First-principles data

[PET-OMat-S (machine-learned potential)] tetragonal Ca6AgAuGa4 (I4/mmm) (remark: without LO-TO splitting): highest zone-center phonon = 202 cm-1
[r²SCAN] tetragonal Ta2NbAu (P4/mmm): density of states within about 0.2 eV of the Fermi level = 0.841 states/eV per atom, mean Fermi velocity = 3.970 10⁵ m/s
[HSE] orthorhombic Zr2Ru3GeSi3 (Amm2), same cell size and shape as Zr2Ru3PdSi3: density of states within about 0.2 eV of the Fermi level = 0.345 states/eV per atom
[rMS-RPBEl] cubic Cs3TeO4F (P-43m), biaxially strained by +1.5% in the (111) plane: volume = 30.2 Å³/atom
[WC] trigonal Fe5Pb (P-3m1): density of states within about 0.2 eV of the Fermi level = 0.682 states/eV per atom, spin polarisation near the Fermi level = -26.56 %, largest spin moment on one atom = 2.559 μB
[rVV10] SnGe3Se3Te (Pm), -2.4% biaxial strain in the (001) plane: lowest optical phonon at the zone centre (negative if imaginary) = 26.24 cm⁻¹
[WC] tetragonal PbBiO2I (lead bismuth oxyiodide) (I4mm): median energy of the optical transitions = 4.863 eV
[r²SCAN] rock-salt cadmium oxide, biaxially strained by -1.6% in the (001) plane (remark: without LO-TO splitting): highest zone-center phonon = 307 cm-1 [observed: unstrained CdO (rocksalt, Fm-3m): highest zone-centre phonon 262 cm⁻¹ (infrared measurements)]